[r²SCAN] Nb3Mg5La7BaO24 (space group P1, no. 1): conduction-band effective mass 24° off the ac-plane normal = 4.6 m_0, electron effective mass along a direction 47° from the reciprocal axis c* = 17 m_0, electron effective mass m_e* at 40° from c = 21 m_0
[r²SCAN+rVV10] stibioclaudetite (SbAsO3): electron effective mass along a direction 9° from the reciprocal axis c* = 0.86 m_0, b-axis electron effective mass = 0.89 m_0, effective mass of electrons at an angle of 9° to the crystallographic a axis = 1.6 m_0
[r²SCAN+rVV10] C16H20Cl2FeMnN6O2 (space group P-1, no. 2): effective mass of electrons at an angle of 5° to the crystallographic b axis = 0.76 m_0, effective mass of electrons at an angle of 8° to the crystallographic a axis = 8.4 m_0
[r²SCAN] α-Ga2O3: conduction-band effective mass parallel to the ab plane = 0.26 m_0, m_e* along c = 0.26 m_0; vs experiment: Ga2O3 (alpha (corundum, rhombohedral), R-3c): electron mass 0.297 m_e (film, in the basal plane, infrared ellipsometry), electron mass 0.316 m_e (film, along c, infrared ellipsometry)
[r²SCAN] AuSr2O2F (space group R-3m, no. 166): conduction-band effective mass parallel to the ab plane = 0.51 m_0, m_e* along c = 4.9 m_0
[r²SCAN+U] VOF (space group P21/c, no. 14): b-axis electron effective mass = 4.8 m_0, m_e* (⊥ ab) = 10 m_0, electron effective mass along a = 39 m_0
[r²SCAN+rVV10] C14H12N2O2 (space group Pc, no. 7): b-axis electron effective mass = 6.4 m_0, m_e* at 21° from [101] = 12 m_0
[r²SCAN] Ca5NbN5 (space group Pbcm): b-axis electron effective mass = 0.40 m_0, m_e* along c = 0.42 m_0, electron effective mass along a = 0.58 m_0
[r²SCAN+rVV10] rubidium cobalt palladium sulfide Rb2CoPd2S4 (space group Fmmm, no. 69): electron effective mass along a = 0.65 m_0, m_e* along c = 1.6 m_0, b-axis electron effective mass = 2.6 m_0
[r²SCAN+U] VZnSi2O6 (space group C2/c, no. 15): electron effective mass along a direction 15° from the reciprocal axis c* = 0.45 m_0, b-axis electron effective mass = 0.52 m_0, effective mass of electrons at an angle of 15° to the crystallographic a axis = 0.56 m_0
[r²SCAN+U] magnesium nickel aluminum oxide Mg30NiAlO32 (space group P4/mmm, no. 123): conduction-band effective mass parallel to the ab plane = 0.38 m_0, m_e* along c = 0.39 m_0
[r²SCAN] PbBiIO6 (space group P312): conduction-band effective mass parallel to the ab plane = 0.54 m_0, m_e* along c = 0.79 m_0
[r²SCAN+rVV10] radium phosphide RaP3 (space group C2/m, no. 12): b-axis electron effective mass = 0.31 m_0, electron effective mass m_e* at 4° from c = 0.48 m_0, electron effective mass at 4° from the normal to the bc plane = 1.0 m_0
[r²SCAN] alpha-ZnP2 (space group P43212): conduction-band effective mass parallel to the ab plane = 0.98 m_0, m_e* along c = 0.90 m_0
[r²SCAN] rubidium neodymium chromium oxide RbNdCr2O8 (space group P-3m1, no. 164): conduction-band effective mass parallel to the ab plane = 1.6 m_0, m_e* along c = 7.6 m_0
[r²SCAN+rVV10] cesium thulium hafnium telluride Cs2Tm2HfTe6 (space group C2/m, no. 12): b-axis electron effective mass = 0.32 m_0, electron effective mass at 4° from the normal to the bc plane = 0.65 m_0, electron effective mass m_e* at 4° from c = 1.6 m_0